Calculated properties

As measured, O3SnSr (Pnma) has a band gap of 3.9 eV (powder, 295 K, UV-Vis-NIR reflectance). tetragonal perovskite O3SnSr was studied in HSE06, where its calculated band gap equals 3.48 eV. As measured, Ti5Si4 (P41212) has a Young's modulus of 241 GPa (polycrystal, nanoindentation at 50 mN). Within r2SCAN, Ti5Si4 [Pnma] is found to have a shear modulus of 101 GPa and a Young's modulus of 248 GPa.